Ru11Pt in Pmm2 | WC | DOS within ~0.4 eV of E_F: 0.901 states/eV per atom
CoCuSi2 in Pmn21, (100) surface, 10.2 Å film | PBEsol | mean nearest-neighbor separation: 2.254 angstrom | film thickness (nucleus to nucleus): 8.497 angstrom | smallest interatomic separation: 2.190 angstrom
CdZnSSe in P3m1, neutral Se-on-S antisite, 36-atom cell | PBE0 | theoretical largest gap near E_F: 2.441 eV | theoretical highest occupied to lowest unoccupied eigenvalue gap: 2.441 eV [lab value: Cd0.5Zn0.5S0.5Se0.5 (wurtzite, P63mc): band gap = 2.45 eV (film, 300 K, optical transmission)]
In2GaSb2As in Cm, (010) surface, 4.5 Å film | MACE-MPA-0+D3(BJ) (machine-learned potential) | E_surf: 0.54 J m⁻²
ordered Mg0.5Cd0.25Zn0.25O in Cm, neutral Mg-on-Cd antisite defect, 32-atom host supercell, chemical potentials taken from the elemental phases | PET-OMat-S+D3(BJ) (machine-learned potential) | formation enthalpy: -3.52 eV
ordered NaMgSb0.5As0.5 in Pmma, (110) slab, d_slab = 6.7 Å | PET-MAD-S 1.6 (machine-learned potential) | E_surf: 0.62 J m⁻²
La3SiI5 in P-1, (010) slab, d_slab = 8.7 Å | HSE06 | CBM depth below vacuum: 3.22 eV
Ag2S in Cmcm, Cl incorporated on the S sublattice, 1-in-8 doping, with -2.4% equibiaxial strain parallel to (001) | PBEsol | ΔE_sub: 1.08 eV